compound, symmetry, case, theory, remark, result, expt.
(110) MgY2Ag surface, P4/mmm, 13.0-Å-thick slab, r2SCAN+SOC, -, DOS within ~0.2 eV of E_F 1.047 states/eV per atom, -
Sc2Pd2Ag, P4/mbm, -, SOGGA, doubtful: it includes the strain energy of another functional's geometry, formation energy -0.64 eV per atom, -
(110) TiPtAu surface, P4/nmm, 9.5-Å-thick slab, r2SCAN, -, surface energy γ 1.54 J/m², -
(11-20) Co3Cu2Al2 surface, R3m, 6.5-Å-thick slab, r2SCAN, -, magnetic moment per atom 0.79 Bohr magnetons per atom, -
(010) Y2IrNi surface, P2_1/m, 8.1-Å-thick slab, PBEsol, -, surface energy γ 1.56 J/m², -
Ti3Pt2PdZn2Al, Amm2, -, PBEsol+DMFT, -, max. long-lived d moment (PM state) 0.278 Bohr magnetons; max. d-shell μ_inst 1.672 Bohr magnetons, -
FeCo2Pt, P4mm, -, r2SCAN, -, DOS within ~0.4 eV of E_F 0.791 states/eV per atom; spin polarisation near the Fermi level -63.71 %; largest atomic spin magnetic moment 3.035 Bohr magnetons, -
Sr3Cu2O7, I4/mmm, "Ba substituting for Sr (9-fold site), 1 in 12", rev-vdW-DF2, -, DOS within ~0.4 eV of E_F 0.537 states/eV per atom, -
(10-10) Sc4RhInGa2 surface, R-3m, 4.1-Å-thick slab, HSE06, -, electron work function 3.46 eV, -
(100) LiCl surface, P4_2/mnm, 13.1-Å-thick slab, PBEsol, -, EA 1.84 eV, -
TaCu3Zn2, P4/mmm, "V_Ta^0, 24-atom supercell, referenced to the pure elements", SG4, doubtful: it includes the strain energy of another functional's geometry, defect formation enthalpy ΔH_f 2.73 eV, -
FrK2As, Fm-3m, "Si_As, on 1 of 8 sublattice sites", PBEsol, -, ΔE_sub 2.46 eV, -
KNaMg2Bi2, P4mm, -, r2SCAN, -, theoretical widest gap in the density of states around E_F 0.721 eV; theoretical HOMO-LUMO gap 0.721 eV, -
Ti3Fe8Pt, P3m1, "V_Fe^0 (site 2 of 4), 36-atom supercell, referenced to the pure elements", PBEsol, doubtful, defect formation enthalpy ΔH_f 1.64 eV, -
Hf4ZrS6Se4, P3m1, "Zr_Hf^0 (site 2 of 4), 45-atom supercell, referenced to the pure elements", r2SCAN+D3(BJ), -, defect formation enthalpy ΔH_f 0.01 eV, -
(10-10) LuRhSn surface, P-62m, 13.0-Å-thick slab, PBEsol, -, surface energy γ 1.56 J/m², -
AlB2-type MgB2, P6/mmm, -, r2SCAN, -, DOS within ~0.4 eV of E_F 0.201 states/eV per atom, -
orthorhombic LaYO3, Pnma, "Ta substituting for Y, 1 in 8", r2SCAN, -, ΔE_sub 4.37 eV, -
La4Ti3O12, R-3, "Cd_Ti (site 2 of 2), on 1 of 6 sublattice sites", HSE06, -, theoretical widest gap in the density of states around E_F 1.906 eV; theoretical HOMO-LUMO gap 1.155 eV; total spin magnetic moment of the cell 2 Bohr magnetons; largest atomic spin magnetic moment 0.628 Bohr magnetons, "undoped La4Ti3O12 (R-3): band gap 3.95 eV (powder, diffuse reflectance onset)"
MnFePt2Ni2, P1, -, HSE06, -, DOS within ~0.4 eV of E_F 0.304 states/eV per atom; largest atomic spin magnetic moment 4.357 Bohr magnetons, -
(110) TiV2Ru surface, F-43m, 4.2-Å-thick slab, LDA, -, theoretical energy band gap 0.00 eV, -
PtNi5Al6, Cmmm, -, r2SCAN+rVV10, -, DOS within ~0.4 eV of E_F 0.416 states/eV per atom, -
rock-salt SnTe, Fm-3m, "W_Sn, on 1 of 16 sublattice sites", r2SCAN, -, unit-cell parameter a 6.330 Å; average bond length at the dopant site (6 nearest neighbors) 2.890 Å; relative variation of the volume per atom -1.915 %, -
(10-10) Ta2AlC MAX phase surface, -, 8.0-Å-thick slab, PET-OMat-S (machine-learned potential), -, surface energy γ 2.79 J/m², -